Simulation summary

| crystal | space group | case | method | result | observed |
|---|---|---|---|---|---|
| Cu | - | P = 3 GPa | PBEsol | length of lattice vector a 3.548 Å; ρ 9.454 g/cm^3; average nearest-neighbor distance ⟨d<sub>NN</sub>⟩ 2.508 Å; shortest Cu nearest-neighbour distance 2.508 Å; d<sub>max</sub> from Cu to its first coordination shell 2.508 Å; ΔV/V -1.730 % | Cu (cubic, Fm-3m) at ambient pressure: a = 3.61 Å; Cu (fcc, Fm-3m) at ambient pressure: density 8.93 g/cm³ |
| ordered W<sub>0.25</sub>Mo<sub>0.75</sub> | No. 10 | - | PBEsol | length of lattice vector a 2.716 Å; unit-cell edge length b 4.434 Å; lattice parameter c 5.203 Å; ρ 12.70 g/cm^3; average nearest-neighbor distance ⟨d<sub>NN</sub>⟩ 2.714 Å; lattice angle β of the conventional cell 100.1 ° | - |
| L10 AlTi | - | (001)-plane biaxial strain: +1.5% | PBEsol | length of lattice vector a 2.836 Å; lattice parameter c 3.976 Å; ρ 3.886 g/cm^3; average nearest-neighbor distance ⟨d<sub>NN</sub>⟩ 2.824 Å; shortest Al nearest-neighbour distance 2.824 Å; d<sub>max</sub> from Al to its first coordination shell 2.836 Å | AlTi (tetragonal P4/mmm): a = 2.831, c = 4.067 Å (phase in multiphase Ta-doped Ti-Al alloy, XRD Rietveld refinement); unstrained AlTi (L1_0, P4/mmm): density 3.89 g/cm³ |
| Ti2InC | P63/mmc | - | PBEsol | length of lattice vector a 3.108 Å; lattice parameter c 14.03 Å; ρ 6.298 g/cm^3; average nearest-neighbor distance ⟨d<sub>NN</sub>⟩ 2.330 Å; shortest Ti nearest-neighbour distance 2.106 Å; d<sub>max</sub> from Ti to its first coordination shell 2.106 Å | a = 3.13, c = 14.06 Å (MAX phase), density 6.2 g/cm³ (theoretical density from lattice parameters) |
| hexagonal close-packed Ti | - | - | PBEsol | length of lattice vector a 2.902 Å; lattice parameter c 4.586 Å; ρ 4.753 g/cm^3; average nearest-neighbor distance ⟨d<sub>NN</sub>⟩ 2.840 Å; shortest Ti nearest-neighbour distance 2.840 Å; d<sub>max</sub> from Ti to its first coordination shell 2.902 Å | a = 2.95 Å (α, hexagonal), density 4.5 g/cm³ (wire) |
| O3-lithium cobalt oxide | - | -2% biaxial strain in the (10-10) plane | PBEsol | length of lattice vector a 2.824 Å; lattice parameter c 13.54 Å; ρ 5.298 g/cm^3; average nearest-neighbor distance ⟨d<sub>NN</sub>⟩ 1.930 Å; shortest Co nearest-neighbour distance 1.895 Å; d<sub>max</sub> from Co to its first coordination shell 1.910 Å | unstrained LiCoO2 (hexagonal layered, R-3m): a = 2.805, c = 14.06 Å; unstrained LiCoO2 (layered rhombohedral, R-3m): density 5.05 g/cm³ |
| NaNCO | No. 160 | (0001)-plane biaxial strain: +1% | r2SCAN | length of lattice vector a 3.597 Å; lattice parameter c 15.00 Å; ρ 1.927 g/cm^3; average nearest-neighbor distance ⟨d<sub>NN</sub>⟩ 1.506 Å; shortest N nearest-neighbour distance 1.186 Å; d<sub>max</sub> from N to its first coordination shell 1.186 Å | unstrained NaNCO (F5_1 type, R3m): density 1.937 g/cm³; unstrained NaNCO (R3m): a = 3.576, c = 15.1 Å |
| delafossite CuScO<sub>2</sub> | No. 166 | - | PBEsol | length of lattice vector a 3.201 Å; lattice parameter c 16.96 Å; ρ 4.651 g/cm^3; average nearest-neighbor distance ⟨d<sub>NN</sub>⟩ 1.889 Å | a = 3.22, c = 17.1 Å (3-layer polytype, powder) |
| rock-salt LiCl | Fm-3m | - | PBEsol | length of lattice vector a 5.063 Å; ρ 2.169 g/cm^3; average nearest-neighbor distance ⟨d<sub>NN</sub>⟩ 2.532 Å; average bond length from Cl to its 6 closest atoms 2.532 Å | a = 5.14 Å (298 K), density 2.068 g/cm³ (single crystal, 295 K) |
| CuAgS | No. 63 | - | PBEsol | length of lattice vector a 3.905 Å; unit-cell edge length b 6.726 Å; lattice parameter c 8.048 Å; ρ 6.392 g/cm^3; average nearest-neighbor distance ⟨d<sub>NN</sub>⟩ 2.297 Å | a = 4.06, b = 6.66, c = 7.99 Å (diffraction, on the paper's own axes), density 6.26 g/cm³ (stromeyerite, calculated from X-ray cell) |
| CdSe | No. 36 | - | PBEsol | length of lattice vector a 4.310 Å; unit-cell edge length b 7.458 Å; lattice parameter c 7.031 Å; ρ 5.624 g/cm^3; average nearest-neighbor distance ⟨d<sub>NN</sub>⟩ 2.636 Å; average bond length from Se to its 4 closest atoms 2.638 Å | CdSe (hexagonal, P63mc): density 5.67 g/cm³ |
| hexagonal NbB<sub>2</sub> | - | - | PBEsol | length of lattice vector a 3.096 Å; lattice parameter c 3.287 Å; ρ 6.968 g/cm^3; average nearest-neighbor distance ⟨d<sub>NN</sub>⟩ 2.001 Å; shortest Nb nearest-neighbour distance 2.428 Å; d<sub>max</sub> from Nb to its first coordination shell 2.428 Å | a = 3.085, c = 3.311 Å (hexagonal), density 6.97 g/cm³ (hexagonal) |
| AlBAs2 | P-4m2 | +1% biaxial strain in the (001) plane | PBEsol | length of lattice vector a 3.678 Å; lattice parameter c 5.379 Å; ρ 4.282 g/cm^3; average nearest-neighbor distance ⟨d<sub>NN</sub>⟩ 2.223 Å; shortest Al nearest-neighbour distance 2.407 Å; d<sub>max</sub> from Al to its first coordination shell 2.407 Å | - |
| NbIr | P4/mmm | - | PBEsol | length of lattice vector a 2.841 Å; lattice parameter c 3.854 Å; ρ 15.22 g/cm^3; average nearest-neighbor distance ⟨d<sub>NN</sub>⟩ 2.784 Å | a = 2.85, c = 3.861 Å (diffraction), density 15.2 g/cm³ (L1_0) |
| YGa2 | P6/mmm | +2.4% biaxial strain in the (0001) plane | PBEsol | length of lattice vector a 4.260 Å; lattice parameter c 3.812 Å; ρ 6.330 g/cm^3; average nearest-neighbor distance ⟨d<sub>NN</sub>⟩ 2.677 Å; shortest Y nearest-neighbour distance 3.112 Å; d<sub>max</sub> from Y to its first coordination shell 3.112 Å | unstrained YGa2 (P6/mmm): a = 4.197, c = 4.094 Å (polycrystal, powder X-ray diffraction) |
| cubic perovskite cesium cadmium fluoride | Pm-3m, cubic | - | r2SCAN | length of lattice vector a 4.488 Å; ρ 5.555 g/cm^3; average nearest-neighbor distance ⟨d<sub>NN</sub>⟩ 2.430 Å | a = 4.467 Å (cubic perovskite, 300 K, synchrotron powder x-ray diffraction), density 5.639 g/cm³ (perovskite (cubic), 298 K, X-ray) |